Computed values

| formula | space group | functional | result | observed |
|---|---|---|---|---|
| Hf2V2Ru | I4/mmm | r²SCAN | PDOS(E<sub>F</sub>) of hafnium 5d orbitals per eV per atom of Hf 0.33; PDOS(E<sub>F</sub>) of vanadium 3d orbitals per eV per atom of V 0.70; PDOS(E<sub>F</sub>) of ruthenium 4d orbitals per eV per atom of Ru 0.21 | - |
| TaSbO<sub>4</sub> | Pc, #7 | HSE | calculated bandgap energy 3.5 eV | TaSbO4 (Pna21): band gap 3.7 eV (powder, diffuse reflectance) |
| Ba2CeSnS6 | P21/c | r²SCAN+rVV10 | mean Bader atomic volume of barium 27.0 Å^3; mean Bader atomic volume of cerium 18.1 Å^3; mean Bader atomic volume of tin 14.2 Å^3; mean Bader atomic volume of sulfur 29.7 Å^3 | - |
| V<sub>2</sub>Rh<sub>3</sub>Pt<sub>3</sub> | Pmmm, #47 | r²SCAN | Fermi-level density of states 0.96 per eV per atom | - |
| Zr<sub>4</sub>CuAu | P4/mmm, #123 | r²SCAN | ε″ (interband, 3 eV) 13; ε″ (interband, 5 eV) 9.2 | - |
| Sc2MgAl9 | P4/mmm | r²SCAN | per-atom electron population of the occupied Sc(3d) states 2.2; mean energy of the filled scandium 3d states measured from the Fermi level -2.17 eV; per-atom electron population of the occupied Al(3p) states 2.3; mean energy of the filled aluminum 3p states measured from the Fermi level -3.77 eV | - |
| PrVO<sub>3</sub> | P2<sub>1</sub>/c, #14 | r²SCAN+U | m* of holes at 7° from the normal to (001) 10 m0; b-axis hole effective mass 43 m0; effective hole mass along a direction 7° from the a axis 45 m0 | - |
| SrMnAuP | P4/nmm, #129 | r²SCAN | average Sr Bader charge 1.43 e; average Mn Bader charge 0.76 e; average Au Bader charge -0.60 e; average P Bader charge -1.59 e | - |
| Ca<sub>2</sub>RhPd<sub>3</sub>Ga<sub>4</sub> | P-4m2, #115 | r²SCAN | PDOS(E<sub>F</sub>) of calcium 3d orbitals per eV per atom of Ca 0.31; PDOS(E<sub>F</sub>) of rhodium 4d orbitals per eV per atom of Rh 0.29; PDOS(E<sub>F</sub>) of palladium 4d orbitals per eV per atom of Pd 0.17; PDOS(E<sub>F</sub>) of gallium 4s orbitals per eV per atom of Ga 0.058; PDOS(E<sub>F</sub>) of gallium 4p orbitals per eV per atom of Ga 0.46 | - |
| NiIrPt | P4/nmm | r²SCAN | PDOS(E<sub>F</sub>) of nickel 3d orbitals per eV per atom of Ni 1.05; PDOS(E<sub>F</sub>) of iridium 5d orbitals per eV per atom of Ir 0.99; PDOS(E<sub>F</sub>) of platinum 5d orbitals per eV per atom of Pt 0.87 | - |
| Sc<sub>3</sub>Ir<sub>6</sub>Si<sub>5</sub> | Pmmn, #59 | r²SCAN | Fermi-level density of states 0.36 per eV per atom | - |
| silver carbonate | P2<sub>1</sub>/m, #11 | r²SCAN | splitting of the top two valence bands 0.92 eV | - |